When tetragonal Ba2CuOsO6 (I4/mmm, No. 139) is calculated with r2SCAN meta-GGA, the formation energy is -1.95 eV per atom.
When orthorhombic barium thiosilicate (Pnma, No. 62) is calculated with r2SCAN meta-GGA, the electronic permittivity by r2SCAN is 4.78.
When tetragonal Na12O5Cl2 (I4/mmm, No. 139) is calculated with r²SCAN+rVV10, the shear modulus is 21 GPa and the Young's modulus is 51 GPa.
We ran r2SCAN meta-GGA on NbMoBe4 (P-3m1) and found that its theoretical band gap is 0.00 eV.
When monoclinic CsHSO4·H2O (P21, No. 4) is calculated with r²SCAN+rVV10, the formation energy is -1.51 eV per atom.
We ran r²SCAN+rVV10 on Be2NiO4 (R-3m) and found that its formation energy is -2.04 eV per atom.
We ran r²SCAN0 on triclinic BeH2B2O5 (P1, No. 1) and found that its theoretical band gap is 10.44 eV.
We ran HSEsol on tetragonal CuAlSi2As4 (I-4, No. 82) and found that its theoretical band gap is 1.34 eV.
We ran DFT (PBE) on TmIrPtB (P3212) and found that its bulk modulus is 177 GPa.
When EuB2O3F2 (P63cm) is calculated with r2SCAN meta-GGA, the volume is 9.9 Å³ per atom.
We ran r²SCAN+rVV10 on Ra2RuBr6 (Fm-3m) and found that its net magnetic moment is 0.00 μB per atom.
When rhombohedral Sr5Fe2MoO12 (R3, No. 146) is calculated with r²SCAN+U, the density is 5.17 g/cm³ and the energy above competing phases is 82 meV/atom.
Measurements on Bi2Ge3Te6 (R-3m) find a density of 7.15 g/cm³ (hexagonal, experimental density). When Bi2Ge3Te6 (R-3m) is calculated with r²SCAN+rVV10, the density is 7.01 g/cm³ and the cohesive energy is 3.07 eV/atom.
We ran r2SCAN meta-GGA on tetragonal BaCrRuH6 (I41md, No. 109) and found that its net magnetic moment is 0.44 μB per atom.
We ran r²SCAN+U on rhombohedral calcium ferrate(IV) (R3, No. 146) and found that its theoretical least direct gap is 0.86 eV.
In the lab, Na4Fe2O5 (P21/c) shows a volume of 13.62 Å³/atom (diffraction). We ran r2SCAN meta-GGA on Na4Fe2O5 (C2/m) and found that its volume is 13.8 Å³ per atom.